According to HSE06, PuPb (Cmmm) has a net spin moment of 2.83 μ_B/atom.
At the r2SCAN level, barium hexafluorostannate (Fm-3m, #225) (ε_biax = -1.6% in the (111) plane) shows an electron effective mass of 0.73 m0.
According to PBEsol, Ga$_4$Al$_3$Sb$_3$As$_4$ (Imm2) (remark: doubtful: the gap is so narrow that the bands may be inverted) has an orientationally averaged effective hole mass (harmonic average) of 0.085 m0.
At the r2SCAN level, Y$_6$OsO$_{12}$ (R$\bar{3}$) shows a ΔH$_f$ of -3.37 eV atom⁻¹.
According to r2SCAN, AuIn (P2$_1$/m) has a B$_0$ of 85 GPa.
At the WC level, Ni3Cu2Co2 (C2/m) (remark: doubtful: it includes the strain energy of another functional's geometry) shows a ΔH$_f$ of 0.05 eV atom⁻¹.
According to GFN1-xTB (tight binding), Si$_7$GeSn$_6$ (Imm2) has an atomic volume of 26.4 A^3/atom.
According to LDA, Mg4Zn3O7 (R-3m) (-3% biaxial strain in the (0001) plane) has an electron effective mass of 0.33 m0.
According to HSE06+D3(BJ), V$_3$Te$_4$Se$_2$ (P3m1) has a ΔH$_f$ of -0.53 eV atom⁻¹.
At the r2SCAN level, LiCuSe (P6$_3$/mmc) shows a second-order elastic constant C$_{13}$ of 19.66 GPa, a second-order elastic constant C$_{33}$ of 40.24 GPa, a second-order elastic constant C$_{44}$ of 8.20 GPa, a ν$_H$ of 0.358, a longitudinal acoustic velocity (polycrystalline average) of 3.788 km s⁻¹ and a shear sound speed (polycrystalline) of 1.780 km s⁻¹.
According to BEEF-vdW, BaSrHgGe (F-43m) has a ΔH$_f$ of -0.54 eV atom⁻¹.
At the HSE06 level, Mn$_3$FeB$_3$C (Pm) (+1.6% (001) biaxial strain) (remark: doubtful: it relaxed to a cell whose proportions differ from the given one's by over 8%) shows an atomic volume of 9.2 A^3/atom.
At the MACE-MPA-0 (machine-learned potential) level, CuAlSiTe$_4$ (I$\bar{4}$) shows an arithmetic mean of the Voigt and Reuss shear moduli of 17.29 GPa, a Hill Young's modulus E$_H$ of 44.16 GPa, a second-order elastic constant C$_{11}$ of 47.72 GPa, a second-order elastic constant C$_{12}$ of 19.20 GPa, a second-order elastic constant C$_{13}$ of 28.86 GPa and a second-order elastic constant C$_{33}$ of 50.67 GPa.
According to r2SCAN, H3GaNF3 (Aem2) (+0.75% biaxial strain in the (010) plane) has a lattice parameter a of 5.497 Å, a length of lattice vector b of 5.424 Å, a c lattice constant of 9.694 Å, a ρ$_{calc}$ of 3.304 g/cm^3, an avg. NN distance r$_{NN}$ of 1.461 Å and a shortest F–neighbor distance in the first coordination shell of 1.858 Å. Experiment gives H3GaNF3 (Aem2) a = 5.446, b = 5.446, c = 9.866 Å (diffraction, on the paper's own axes).
At the PBEsol level, HfRh$_5$ (Cmmm) (-0.5% (001) biaxial strain) shows an electronic density of states near the Fermi level (within about 0.2 eV) of 1.137 states/eV per atom, an E$_{strain}$ of 0.853 meV atom⁻¹ and a mean biaxial stress (tension positive) of -1.981 GPa.
According to r²SCAN-L, V2N (P42/mnm) has an electronic density of states near the Fermi level (within about 0.2 eV) of 0.919 states/eV per atom.
At the PBEsol level, MnPt2Ni8 (C2/m) shows an atomic volume of 11.5 A^3/atom.
According to PBEsol, Y$_2$Co$_2$O$_5$ (P4$_2$/m) has a B$_0$ of 172 GPa.
At the GAM level, LaIn$_2$ (Cmmm) (in the unit cell of CeIn$_2$) shows an electronic density of states near the Fermi level (within about 0.4 eV) of 0.869 states/eV per atom.
At the PBEsol level, LiLuO$_2$ (I4$_1$/amd) shows a theoretical E$_g$^dir of 3.929 eV.
According to MACE-MPA-0 (machine-learned potential), RbNbO3 (R3m) has an atomic volume of 14.4 A^3/atom. When RbNbO3 (P-1) is measured, the volume is 17.27 Å³/atom (diffraction).
According to LDA, MoReS3Se (P3m1) (at 4 GPa) has an electronic density of states near the Fermi level (within about 0.2 eV) of 0.570 states/eV per atom and a maximum site-projected spin moment of 0.000 μB.
According to SevenNet-l3i5 (machine-learned potential), Sc$_3$PbO (Pm$\bar{3}$m) has an arithmetic mean of the Voigt and Reuss shear moduli of 47.19 GPa, a Hill Young's modulus E$_H$ of 121.6 GPa, a second-order elastic constant C$_{11}$ of 158.4 GPa, a second-order elastic constant C$_{12}$ of 64.71 GPa, a second-order elastic constant C$_{44}$ of 47.43 GPa and a ν$_H$ of 0.289.
According to r2SCAN, SmHO2 (P21/m) has an atomic volume of 12.0 A^3/atom.